{"compound": "TaBiBa2O6", "space_group": "R-3", "method": "PBEsol", "volume [Å³/atom]": 15.9}
{"compound": "MoW2N3", "space_group": "P-6m2", "system": "+1% (0001) biaxial strain", "method": "PBEsol", "volume [Å³/atom]": 10.2}
{"compound": "simple cubic tin", "method": "SevenNet-0 (machine-learned potential)", "volume [Å³/atom]": 29.5, "expt.": "Sn (I41/amd): volume = 27.06 Å³/atom (298 K, diffraction)"}
{"compound": "carbon", "space_group": "R-3m", "system": "-0.8% (0001) biaxial strain", "method": "GFN1-xTB (tight binding)", "volume [Å³/atom]": 8.6, "expt.": "unstrained C (Fd-3m): volume = 5.67 Å³/atom (diffraction)"}
{"compound": "Hf2TiVO8", "space_group": "C2/m", "method": "PBEsol", "volume [Å³/atom]": 11.2}
{"compound": "BeAuSb", "space_group": "P6_3mc", "method": "PET-MAD-S 1.6 (machine-learned potential)", "volume [Å³/atom]": 20.5}
{"compound": "gallium nitride", "method": "optB88-vdW", "volume [Å³/atom]": 11.9, "expt.": "volume = 11.52 Å³/atom (diffraction)"}
{"compound": "PbCs2O3", "space_group": "Cmc2_1", "system": "at 2 GPa", "method": "PBEsol+D3", "volume [Å³/atom]": 20.7}
{"compound": "willemite-II silicon nitride", "space_group": "I-43d", "method": "PBEsol", "volume [Å³/atom]": 9.6, "expt.": "Si3N4 (P63/m): volume = 10.39 Å³/atom (150 K, diffraction)"}
{"compound": "ordered LiCl0.8Br0.2", "space_group": "I4/mmm", "method": "PET-OMAD-S (machine-learned potential)", "volume [Å³/atom]": 17.0}
{"compound": "InB3N4", "space_group": "P3m1", "method": "PBE", "volume [Å³/atom]": 8.1}
{"compound": "Mg7ZnSe8", "space_group": "Cmmm", "method": "PBEsol", "volume [Å³/atom]": 20.0}
{"compound": "wurtzite gallium arsenide", "system": "uniaxially strained by -2.4% along [1-100]", "method": "Tersoff (force field)", "volume [Å³/atom]": 22.3, "expt.": "unstrained GaAs (F-43m): volume = 22.59 Å³/atom (diffraction)"}
{"compound": "TiGe2O6", "space_group": "C2", "system": "+1.5% (001) biaxial strain", "method": "WC", "volume [Å³/atom]": 14.8}
{"compound": "Ba2FeTaO6", "space_group": "P4/mmm", "system": "+1.5% biaxial strain in the (001) plane", "method": "PBE", "remark": "not the ground state", "volume [Å³/atom]": 14.0}
{"compound": "ZrAl2SrO6", "space_group": "I-42m", "method": "LDA", "volume [Å³/atom]": 9.8}
{"compound": "AlNiPt", "space_group": "P3m1", "method": "PBE", "volume [Å³/atom]": 13.8}
{"compound": "PbCuPd2", "space_group": "P-6m2", "system": "at 4 GPa", "method": "CHGNet 0.3.0 (machine-learned potential)", "volume [Å³/atom]": 17.0}
{"compound": "ordered Hf0.5Zr0.5O2", "space_group": "Pc", "method": "SevenNet-0 (machine-learned potential)", "volume [Å³/atom]": 11.5}
{"compound": "TiZr2HfO8", "space_group": "Cmm2", "system": "+0.8% (001) biaxial strain", "method": "PBEsol", "volume [Å³/atom]": 12.2}
{"compound": "Os", "space_group": "P63/mmc", "method": "PBE", "volume [Å³/atom]": 14.3, "expt.": "volume = 13.98 Å³/atom (diffraction)"}
{"compound": "ordered Ta0.5Nb0.5O2", "space_group": "Cmmm", "method": "PET-OMat-S (machine-learned potential)", "volume [Å³/atom]": 12.2}
{"compound": "coccinite (mercuric iodide)", "system": "+1.2% (001) biaxial strain", "method": "PBE+D3(BJ)", "volume [Å³/atom]": 40.3, "expt.": "unstrained HgI2 (P42/nmc): volume = 39.46 Å³/atom (diffraction)"}
{"compound": "yttrium monochloride", "space_group": "F-43m", "method": "LDA", "volume [Å³/atom]": 27.7}
{"compound": "SnSSe", "space_group": "Cm", "system": "-2% uniaxial strain along [010]", "method": "PBE+D3(BJ)", "volume [Å³/atom]": 23.9}
{"compound": "ordered InSe0.75S0.25", "space_group": "P3m1", "method": "SevenNet-0+D3(BJ) (machine-learned potential)", "volume [Å³/atom]": 28.9}
{"compound": "NbTaLu2O8", "space_group": "C222", "system": "at 3 GPa", "method": "PBE", "volume [Å³/atom]": 13.9}
{"compound": "Mo2WZrN4", "space_group": "P-3m1", "method": "PBE", "volume [Å³/atom]": 10.6}
{"compound": "NbTa5C6", "space_group": "Cmmm", "method": "WC", "volume [Å³/atom]": 11.0}
{"compound": "Ni3CoSi4", "space_group": "Pm", "method": "PBEsol", "volume [Å³/atom]": 11.7}
{"compound": "lithium gallium selenide", "space_group": "Fdd2", "method": "PBE", "volume [Å³/atom]": 24.2, "expt.": "LiGaSe2 (Pna21): volume = 22.98 Å³/atom (diffraction)"}
{"compound": "PtSSe", "space_group": "P3m1", "system": "ordered P3m1 structure with 25% unlike-atom pairs", "method": "PBE+D3(BJ)", "volume [Å³/atom]": 18.5}